Crystal  Space group  Case  Theory  Calculated smallest direct gap [eV]  expt.
Al2ScGa3N6  P31m, #157  -  DFT (PBE)  2.610  -
rocksalt MgO  -  (110) surface plane, 9.0 Å film  PW91  2.061  bulk MgO (Fm-3m): band gap 7.8 eV (direct)
ordered Sc0.8In0.2N  I4/mmm, #139  (110) surface plane, 4.5 Å film  r2SCAN+D3(BJ)-ATM  1.482  -
wurtzite ZnTe  -  -  HSE06@PBE  2.273  ZnTe (P63mc): band gap 2.3 eV (nanostructure, micro-photoluminescence of single nanowires at room temperature)